With PBE, we obtain for tetragonal HfO<sub>2</sub>(100) (P4<sub>2</sub>/nmc) (5.4 Å thin film) a valence band maximum below the vacuum level of 4.76 eV. Calculations on a two-dimensional crystal of orthorhombic PbSe (Cmcm) (1 ML) with LDA yield a valence band maximum below the vacuum level of 4.58 eV. With LAK, we obtain for rhombohedral Cd<sub>5</sub>S<sub>2</sub>SeTe<sub>2</sub>(11-20) (R3m) (4.3 Å thin film) a valence band maximum below the vacuum level of 5.86 eV. With PBE+D3(BJ), we obtain for a two-dimensional crystal of monoclinic P<sub>2</sub>Se<sub>3</sub> (P2<sub>1</sub>/c) (2 layers thick) a valence band maximum below the vacuum level of 5.28 eV. With LAK, we obtain for a two-dimensional crystal of BiSbTe<sub>3</sub> a valence band maximum below the vacuum level of 5.21 eV. With HSE06@PBE, we obtain for monoclinic ordered Ge<sub>0.8</sub>Si<sub>0.2</sub>(001) (C2/m) (8.5 Å layer with hydrogen surface passivation) a valence band maximum below the vacuum level of 5.21 eV. Calculations on monoclinic BaSeS(010) (Cc) (4.9 Å thin film) with r2SCAN yield a valence band maximum below the vacuum level of 5.50 eV. Calculations on 2H-SiC(11-20) (P6<sub>3</sub>mc) (7.7 Å layer with hydrogen surface passivation) with LDA yield a valence band maximum below the vacuum level of 5.28 eV. Calculations on a two-dimensional crystal of monoclinic Mo<sub>3</sub>S<sub>4</sub>Se<sub>2</sub> (Cm) (1 ML) with LDA (remark: doubtful) yield a valence band maximum below the vacuum level of 6.09 eV. With r2SCAN, we obtain for orthorhombic CdHg<sub>2</sub>Zn<sub>2</sub>Te<sub>5</sub>(010) (Imm2) (8.9 Å thin film) a valence band maximum below the vacuum level of 5.24 eV. Calculations on a two-dimensional crystal of trigonal WSeTe (P-3m1) (4 layers thick) with HSE06@PBE yield a valence band maximum below the vacuum level of 4.30 eV. With HSE06@PBE, we obtain for a two-dimensional crystal of trigonal HfSSe (P3m1) (2 layers thick) a valence band maximum below the vacuum level of 6.16 eV. With PBEsol, we obtain for zinc-blende GaSb(110) (F-43m) (4.3 Å thin film) a valence band maximum below the vacuum level of 4.85 eV. In experiments on the (110) surface of GaSb (F-43m), the ionisation energy is 4.91 eV ((110) face). With PBE, we obtain for the (110) surface of zinc-blende BeS (F-43m) (5.2 Å film) a valence band maximum below the vacuum level of 6.51 eV. Calculations on rhombohedral MgS<sub>2</sub>(11-20) (R-3m) (10.0 Å thin film) with PBE yield a valence band maximum below the vacuum level of 5.03 eV. With r2SCAN+rVV10, we obtain for rhombohedral BaHfN<sub>2</sub>(11-20) (R3m) (9.1 Å thin film) a valence band maximum below the vacuum level of 2.97 eV. With PBE, we obtain for orthorhombic MgZn<sub>4</sub>SeTe<sub>4</sub>(100) (Imm2) (6.5 Å thin film) a valence band maximum below the vacuum level of 5.26 eV. Calculations on orthorhombic Ga<sub>3</sub>PAs<sub>2</sub>(100) (Pmn2<sub>1</sub>) (7.9 Å thin film) with PBEsol+D3(BJ) yield a valence band maximum below the vacuum level of 5.02 eV. Calculations on a two-dimensional crystal of MoSe<sub>2</sub> with PBEsol yield a valence band maximum below the vacuum level of 5.36 eV. With WC, we obtain for rhombohedral ordered Mg<sub>0.5</sub>Cd<sub>0.5</sub>Se(11-20) (R3m) (6.4 Å thin film) a valence band maximum below the vacuum level of 5.82 eV. With PBEsol, we obtain for rhombohedral ZrSiC<sub>2</sub>(11-20) (R3m) (6.6 Å thin film) a valence band maximum below the vacuum level of 3.32 eV. With HSE03, we obtain for a sheet of orthorhombic GeS (Pnma) (5 layers) a valence band maximum below the vacuum level of 5.13 eV. Experiment gives GeS (orthorhombic layered, Pnma) an ionisation energy of 5.74 eV (XPS). Calculations on the (11-20) surface of MgGeN2 (R3m) (4.8 Å film) with r2SCAN+D3(BJ) yield a valence band maximum below the vacuum level of 5.31 eV. Calculations on rhombohedral ordered ZnS<sub>0.5</sub>Se<sub>0.5</sub>(11-20) (R3m) (7.9 Å thin film) with rev-vdW-DF2 yield a valence band maximum below the vacuum level of 6.06 eV.